DFT results

Li₅YS₄ (Immm, #71)
functional: r2SCAN
V/N: 18.5 A^3/atom

C4H8GeO8 (P21/c)
functional: r2SCAN+rVV10
V/N: 8.6 A^3/atom
measured: volume = 9.22 Å³/atom (diffraction)

C17H16F2O2 (P-1)
functional: r2SCAN+rVV10
V/N: 9.3 A^3/atom

LiMgCl₃ (C2/m, #12)
functional: r2SCAN
V/N: 20.5 A^3/atom

K₃ScU₂S₆ (C2/m, #12)
functional: r2SCAN+rVV10
V/N: 25.5 A^3/atom

VWSi₄ (C2/m, #12)
functional: r2SCAN
V/N: 13.0 A^3/atom

V₆GaAl (Amm2, #38)
functional: r2SCAN
V/N: 13.7 A^3/atom

Zr₂Ru₆B (Fm-3m, #225)
functional: r2SCAN
V/N: 14.3 A^3/atom

BaFe₂Al₃ (Cmcm, #63)
functional: r2SCAN
V/N: 19.5 A^3/atom

TiAu₈Zn₂ (C2/m, #12)
functional: r2SCAN
V/N: 16.7 A^3/atom

MgZrIr₂ (Fm-3m, #225)
functional: r2SCAN
V/N: 16.3 A^3/atom

CoSb₂O₃Cl₂ (P-1, #2)
functional: r2SCAN+U+rVV10
V/N: 18.8 A^3/atom

Hf3Mn2Ir (P4/mmm)
functional: r2SCAN
V/N: 16.2 A^3/atom

Ca₃Au₂ (R-3, #148)
functional: r2SCAN
V/N: 27.7 A^3/atom

Mg₂AuBi (P4/mmm, #123)
functional: r2SCAN
V/N: 22.1 A^3/atom

GeSbTe₃ (R3m, #160)
functional: r2SCAN+rVV10
V/N: 30.1 A^3/atom